Relaxed structures from a DFT study of interstitial Ta in PbS (Fm-3m)

They can include metastable forms and reference structures, such as a clean host or a free molecule. Learned potentials proposed many of the starting structures, and made any amorphous part.

A periodic cell (Pb27S27Ta, charge +1), relaxed in DD-RSH-CAM:
55
Lattice="8.9129 0 -8.9129 0 8.9129 -8.9129 8.9129 8.9129 0" pbc="T T T"
Pb 11.892 11.885 -17.805
Pb 14.88 14.851 -17.783
Pb 17.782 14.855 -14.876
Pb 14.88 17.763 -14.902
S 8.908 8.897 -14.817
S 11.954 11.937 -14.733
S 14.534 14.364 -14.64
Ta 12.943 13.239 -13.007
S 12.086 8.691 -12.073
S 14.716 12.018 -12.039
S 8.672 12.053 -11.977
Pb 8.927 2.984 -11.865
S 9.037 6.063 -11.874
S 6.052 9.002 -11.877
Pb 8.941 8.996 -11.857
S 11.874 14.857 -11.835
Pb 6.275 6.218 -11.675
Pb 11.378 11.356 -11.422
S 11.984 6.04 -9.064
S 2.984 8.958 -8.982
S 6.01 11.899 -9.038
Pb 5.977 2.932 -8.857
S 8.945 2.945 -8.937
Pb 8.931 5.946 -8.88
Pb 5.948 8.908 -8.898
S 8.873 8.863 -8.857
S 14.827 8.918 -8.912
Pb 11.864 8.993 -8.944
Pb 8.945 11.867 -8.921
S 8.985 14.784 -8.941
S 6.022 5.949 -8.85
Pb 2.971 5.954 -8.803
S 11.985 12.009 -8.684
Pb 11.631 6.164 -6.27
Pb 6.156 11.649 -6.165
S 6.042 2.701 -6.065
Pb 8.857 2.933 -5.969
S 2.772 6.021 -5.999
Pb 2.961 8.858 -5.974
S 11.891 8.944 -6.033
S 9.018 11.864 -6.014
Pb 2.987 3.013 -5.892
Pb 5.932 5.884 -5.92
S 8.76 5.919 -5.937
S 5.936 8.649 -5.931
Pb 8.901 8.899 -5.944
Pb 5.886 3.013 -2.979
Pb 3.044 5.884 -3.017
Pb 8.814 5.969 -2.955
Pb 5.962 8.876 -2.982
S 8.99 8.985 -2.974
Pb 2.937 0.129 -2.944
S 2.844 2.899 -2.839
S 6.009 6.051 -2.822
Pb 0.027 0.023 -0.019

A periodic cell (Pb27S27Ta, charge +2, net moment 3 μB), relaxed in DD-RSH-CAM:
55
Lattice="8.9129 0 -8.9129 0 8.9129 -8.9129 8.9129 8.9129 0" pbc="T T T"
S 8.93 8.898 -14.85
Pb 17.804 14.853 -14.869
Pb 14.841 17.768 -14.868
S 12.058 12.029 -14.773
S 14.703 14.591 -14.734
Ta 13.12 13.544 -13.19
S 14.729 12.112 -12.033
S 9.062 5.942 -11.914
S 11.946 8.812 -11.91
Pb 8.904 8.919 -11.906
S 6 9.033 -11.893
S 8.847 11.88 -11.89
S 11.904 14.945 -11.837
Pb 6.287 6.186 -11.58
Pb 11.609 11.521 -11.621
S 11.978 5.95 -9.011
S 5.977 11.856 -9.015
Pb 5.966 2.929 -8.876
S 8.937 2.968 -8.921
Pb 8.902 5.943 -8.91
S 3.009 8.905 -8.933
Pb 5.947 8.904 -8.914
S 8.935 8.914 -8.901
Pb 11.882 8.917 -8.936
S 14.879 8.908 -8.909
Pb 8.917 11.876 -8.926
S 11.907 11.879 -8.863
S 8.99 14.834 -8.939
Pb 5.957 14.859 -8.901
Pb 2.966 5.939 -8.819
S 5.99 5.913 -8.793
Pb 11.536 6.217 -6.307
Pb 6.163 11.649 -6.182
S 6.014 2.79 -6.016
Pb 8.864 2.924 -5.977
S 2.862 6.034 -5.956
Pb 2.936 8.9 -5.99
Pb 8.874 8.9 -5.968
S 11.913 9 -5.971
S 9.009 11.854 -5.958
Pb 11.868 11.885 -5.955
Pb 5.9 5.907 -5.911
S 8.772 5.91 -5.933
S 5.956 8.76 -5.942
Pb 2.951 0.091 -2.981
Pb 0.012 2.969 -2.964
Pb 5.936 2.98 -2.979
Pb 3.018 5.904 -3.023
Pb 8.829 5.947 -2.977
Pb 5.959 8.912 -2.963
S 8.966 8.906 -2.976
S 2.928 2.944 -2.946
S 6.001 6.069 -2.864
Pb 2.96 2.957 -0.019
Pb 8.914 8.896 -0.03

A periodic cell (Pb27S27Ta, charge +2, net moment 1 μB), relaxed in DD-RSH-CAM with forces of up to 0.14 eV/Å left:
55
Lattice="8.9129 0 -8.9129 0 8.9129 -8.9129 8.9129 8.9129 0" pbc="T T T"
S 8.946 8.919 -14.853
Pb 14.842 17.752 -14.872
S 12.065 12.01 -14.737
S 14.773 14.651 -14.701
Ta 13.159 13.621 -13.333
S 14.704 12.126 -12.072
S 9.061 5.936 -11.921
S 11.933 8.85 -11.881
Pb 8.891 8.906 -11.923
S 5.982 9.016 -11.874
Pb 5.96 11.874 -11.88
S 8.877 11.868 -11.885
Pb 17.809 11.889 -11.884
S 11.943 14.924 -11.894
Pb 11.637 11.556 -11.599
Pb 6.312 6.178 -11.491
S 11.992 5.951 -9.022
S 5.945 11.851 -8.986
Pb 5.966 2.918 -8.877
S 8.936 2.987 -8.934
Pb 8.9 5.973 -8.919
S 2.994 8.946 -8.914
Pb 5.923 8.9 -8.911
S 8.931 8.948 -8.915
Pb 11.879 8.903 -8.93
S 14.87 8.916 -8.894
Pb 8.892 11.896 -8.938
S 11.897 11.884 -8.861
S 8.965 14.849 -8.919
Pb 2.96 5.939 -8.815
S 5.953 5.912 -8.738
Pb 11.442 6.228 -6.35
Pb 6.213 11.614 -6.178
S 6.015 2.779 -6.001
Pb 8.853 2.905 -5.998
S 2.904 5.973 -5.96
Pb 2.959 8.864 -5.972
Pb 8.874 8.883 -5.959
S 11.907 8.957 -5.96
Pb 11.868 11.867 -5.961
Pb 8.931 14.831 -5.973
Pb 5.894 5.885 -5.904
S 8.759 5.925 -5.878
S 5.968 8.767 -5.931
S 9.033 11.845 -5.946
Pb 2.959 0.081 -2.992
S 2.944 2.937 -2.952
Pb 2.984 5.922 -2.996
Pb 8.816 5.952 -2.994
Pb 5.951 8.918 -2.975
S 8.971 8.927 -2.979
S 6.006 6.06 -2.86
Pb 2.942 2.962 -0.063
Pb 5.939 5.938 -0.028
Pb 8.905 8.878 -0.036
